Compound, Symmetry, System, observed, Theory, Theoretical band gap [eV]
TiVCo6N2, "Fm-3m, No. 225", -, -, PBEsol, 0.00
BN, "P-6m2, No. 187", "freestanding sheet, thickness 1 layer", "BN (P-6m2): optical gap = 5.83 eV (film, 1 layer, UV-vis absorption)", r2SCAN+rVV10, 5.17
La2Ni2In(100) slab, "P4/mbm, No. 127", d_slab = 7.5 Å, "bulk La2Ni2In (P4/mbm): band gap = 0 eV (a metal, no gap)", PBE, 0.00
Ge3Si(10-10) slab, "P63mc, No. 186", 13.7-Å-thick slab passivated with hydrogen, -, HSE06@PBE, 1.25